RbBSe3 in P21/c
functional: HSE06
theoretical min. direct gap: 2.63 eV
theoretical SOC-corrected band gap: 2.52 eV

Li4CaZn2 in Cmmm
functional: r2SCAN
mean atomic volume: 20.7 A^3/atom

BiNiIO6 in P-31c
functional: r2SCAN+U
bulk elastic modulus: 139 GPa

HgBi2(01-11) surface in P-3m1
functional: r2SCAN+rVV10
work function Φ: 4.11 eV

Sc3Te2Se2(101) surface in C2/m
functional: r2SCAN
work function Φ: 3.91 eV

GdFe2Ge2 in I4/mmm
functional: r2SCAN
mean atomic volume: 16.9 A^3/atom

Mn5Fe5Ga2 in C2/m
functional: r2SCAN
density: 7.36 g cm⁻³
signed distance to the hull of all other phases (positive above): 103 meV/atom
cohesive energy: 3.77 eV per atom
density of states at the Fermi level: 0.52 per eV per atom

BiRuTe in P21/c
functional: r2SCAN's bands fitted to HSE06's (with spin-orbit coupling)
Eg used (HSE06+SOC): 0.76 eV

Cu2ZnMnTe4(102) surface in I-42m
functional: r2SCAN
γ_surf: 0.33 J/m²

ScSe(20-21) surface in P63/mmc
functional: r2SCAN
work function Φ: 3.08 eV

CaMn6SiO12 in I41/acd, temperature: 300
functional: r2SCAN+U
four-phonon scattering fraction for heat-carrying modes at 300 K from the Boltzmann transport equation with r2SCAN+U: 11.4 %
Λ50 (r2SCAN+U phonon BTE, 300 K): 29.2 nm

Lu2Si2O7 in C2/m, temperature: 300
functional: HSE06
BTE-predicted c-direction phonon thermal conductivity κph at 300 K in HSE06: 10.41 W m⁻¹ K⁻¹
measured: thermal conductivity 4.4 W/(m K) (295 K)